First-principles data

| crystal | symmetry | case | method | result | experiment |
|---|---|---|---|---|---|
| H-type lanthanum disilicate | P-1, no. 2 | -0.75% [010] uniaxial strain | r2SCAN | calculated minimum direct band gap 5.413 eV | - |
| HfSnPtSe6 | P3m1, no. 156 | - | rSCAN | calculated minimum direct band gap 1.261 eV | - |
| InSnO3 | P-31m | -1.6% biaxial strain in the (0001) plane | HSE06 | calculated minimum direct band gap 2.631 eV; median optical excitation energy 7.903 eV | - |
| RbTlSc2S4 | P-6m2, no. 187 | - | DD-RSH-CAM | calculated minimum direct band gap 3.738 eV | - |
| BeCdHgS3 | P3m1 | - | M06-2X | calculated minimum direct band gap 4.280 eV | - |
| 4H-silicon carbide | P63mc, no. 186 | initial symmetry P63mc | r2SCAN | calculated minimum direct band gap 3.776 eV | SiC (3C, F-43m): smallest direct gap = 6.0 eV (298 K) |
| C4H10N12O8 | C2/c, no. 15 | external pressure of 6 GPa | r2SCAN+D4 | calculated minimum direct band gap 3.457 eV | - |
| Pb3Zn2Te5 | Cm, no. 8 | - | HSE06 | calculated minimum direct band gap 0.658 eV | - |
| CdZn5SSe5 | P3m1, no. 156 | - | r2SCAN0 | calculated minimum direct band gap 3.310 eV | - |
| Cd2Zn2SSe3 | R3m, no. 160 | - | MS-PBEl | calculated minimum direct band gap 0.970 eV | - |
| Ba5BiPO2 | Cm, no. 8 | - | HSEsol | calculated minimum direct band gap 1.697 eV; median optical excitation energy 3.833 eV | - |
| CsRbH2Cl4 | I422 | at 1.5 GPa | LDA | calculated minimum direct band gap 5.192 eV | - |
| naphthalene (C10H8) | P21/c, no. 14 | external pressure of 0.5 GPa | B3PW91 | calculated minimum direct band gap 4.361 eV | C10H8 (P21/c) at ambient pressure: band gap = 5.5 eV (upper end of the quoted range of measured gaps) |
| Mg4SSe2Te | C222, no. 21 | - | r2SCAN | calculated minimum direct band gap 2.974 eV | - |
| zinc silicate-V | Imma, no. 74 | under biaxial strain of -1.5% in the (001) plane | HSE06 | calculated minimum direct band gap 4.383 eV; energy difference ΔE with respect to the unstrained lattice 4.359 meV/atom; mean in-plane stress σ∥ (positive = tensile) -4.672 GPa | unstrained Zn2SiO4 (willemite, R-3): band gap = 5.4 eV |
| delafossite InAgO2 | R-3m | +2.25% shear strain between [1-100] and [11-20] | HSE06 | calculated minimum direct band gap 2.518 eV; energy difference ΔE with respect to the unstrained lattice 1.344 meV/atom; shear stress 1.226 GPa | unstrained InAgO2 (3-layer polytype, R-3m): smallest direct gap = 3.0 eV (powder, diffuse reflectance) |